Calculated properties

We ran r2SCAN meta-GGA on TiGe3C4 (space group P3m1, No. 156) (at the lattice parameters of TiSi3C4) and found that its calculated electronic band gap is 0.89 eV.
As measured, WSSe (P3m1) has an optical gap of 1.84 eV (film, 1 layer, photoluminescence band centre). When WSSe (space group P-3m1, No. 164) ((0001) plane strained biaxially by -1.6%) is calculated with MVS, the calculated electronic band gap is 1.10 eV.
When ScIr2Ga (space group Fm-3m) is calculated with HSE06 hybrid DFT, the calculated electronic band gap is 0.00 eV.
When barium manganese silicide (BaMnSi) (space group P4/nmm, No. 129) is calculated with r2SCAN+D3(BJ), the calculated electronic band gap is 0.00 eV.
We ran r2SCAN meta-GGA on Nb4N5 (space group I4/m) (-0.75% uniaxial strain along [100]) and found that its calculated electronic band gap is 0.00 eV.
When Al2In2As3P (space group Pmm2, No. 25) is calculated with evGW0@r2SCAN, the calculated electronic band gap is 1.84 eV.
When FeIn2 (space group Fmmm) (on the lattice of FeSn2) is calculated with DFT (PBEsol), the calculated electronic band gap is 0.00 eV.
When In4Al2P3Sb3 (space group P3m1) (-1.6% uniaxial strain along [11-20]) is calculated with DFT-LDA, the calculated electronic band gap is 0.00 eV.
We ran TPSSh on BaSr2CaSe4 (space group Cmmm) (-0.75% biaxial strain in the (010) plane) and found that its calculated electronic band gap is 2.67 eV.
We ran DFT (PBEsol) on the Ba-Sr-Mg-Ag compound BaSrMg4Ag6 (space group P6/mmm, No. 191) and found that its calculated electronic band gap is 0.00 eV.
When Co2SbAsS2 (space group P2_1, No. 4) (uniaxial strain ε = +1% along [001]) is calculated with HSE06 hybrid DFT, the calculated electronic band gap is 1.48 eV.
We ran HSE06 hybrid DFT on Pb4SSeTe2 (space group P3m1, No. 156) (at the lattice parameters of Hg4SSeTe2) and found that its calculated electronic band gap is 0.42 eV.
We ran r2SCAN meta-GGA on AuK4I2Cl (space group P2/m, No. 10) and found that its calculated electronic band gap is 3.59 eV.
Experiment gives AsSBr (phase not stated) an optical gap of 2.67 eV (absorption edge). When AsSBr (space group P2_1/m, No. 11) is calculated with HSE06+D3, the calculated electronic band gap is 1.93 eV.
When Cu2GeCl6 (space group R-3, No. 148) (at the lattice parameters of Cu2SnCl6) is calculated with revPBE0, the calculated electronic band gap is 2.80 eV.
When SnHfSSe3 (space group P3m1, No. 156) (under 1.5 GPa) is calculated with HSE06 hybrid DFT, the calculated electronic band gap is 1.18 eV.
We ran HSE06 hybrid DFT on bismuth bromide (BiBr3) (space group C2/m, No. 12) (biaxially strained by +1% in the (001) plane, cell otherwise fixed) and found that its calculated electronic band gap is 3.49 eV.
In the lab, KLaS2 (R-3m) shows a band gap of 3.82 eV (doped, band edge in photoluminescence excitation). We ran PBEsol+SOC on KLaS2 (space group R-3m) (-1.5% uniaxial strain along [1-100]) and found that its calculated electronic band gap is 2.46 eV.
In experiments on GaSb0.5As0.5 (alloy, F-43m), the band gap is 0.81 eV. We ran TPSSh on ordered GaSb0.5As0.5 (space group Cm, No. 8) and found that its calculated electronic band gap is 0.37 eV.
When the Ta-Zn-Al compound Ta2ZnAl (space group Amm2, No. 38) ((001) plane strained biaxially by +1%) is calculated with r2SCAN+SOC, the calculated electronic band gap is 0.00 eV.
We ran HISS on titanium selenide (Ti2Se3) (space group R-3c, No. 167) (remark: doubtful) and found that its calculated electronic band gap is 1.47 eV.
When magnesium zirconium nitride (MgZr3N) (space group Pmmm, No. 47) (under 8 GPa) is calculated with HSE06 hybrid DFT, the calculated electronic band gap is 0.00 eV.
We ran HSE06 hybrid DFT on CaMg2Pd3 (space group P4/mmm) and found that its calculated electronic band gap is 0.00 eV.
When francium scandium telluride (FrScTe2) (space group P6_3/mmc, No. 194) is calculated with r2SCAN meta-GGA, the calculated electronic band gap is 1.21 eV.
When hafnium tantalum platinum sulfide (HfTa2Pt2S10) (space group C2/m, No. 12) ((100) plane strained biaxially by -1.5%) is calculated with HSE06+D3(BJ), the calculated electronic band gap is 0.00 eV.
We ran HSE06 hybrid DFT on TlCu3O2 (space group P2) and found that its calculated electronic band gap is 0.81 eV.
We ran HSE06 hybrid DFT on TiMoCN (space group P-6) and found that its calculated electronic band gap is 0.00 eV.
When the Fe-Pd-Pt compound Fe2PdPt (space group I-4m2, No. 119) is calculated with DFT (PBEsol), the calculated electronic band gap is 0.00 eV.
We ran r2SCAN meta-GGA on InCdAsS (space group R3m, No. 160) (+1.5% axial strain along [0001] at fixed cross-section) and found that its calculated electronic band gap is 0.43 eV.
Experimentally, Si0.5Ge0.5 (alloy, amorphous) has an optical gap of 1.45 eV (film, hydrogenated a-Si,Ge:H, about 50 at.% Ge, glow discharge, Tauc plot). We ran HSE06 hybrid DFT on SiGe (space group P3m1) and found that its calculated electronic band gap is 1.02 eV.
When V3C2N (space group Immm) (+1% biaxial strain in the (001) plane) is calculated with HSE06 hybrid DFT, the calculated electronic band gap is 0.00 eV.
We ran r2SCAN meta-GGA on the Nb-Mo compound NbMo7 (space group Im-3m, No. 229) and found that its calculated electronic band gap is 0.00 eV.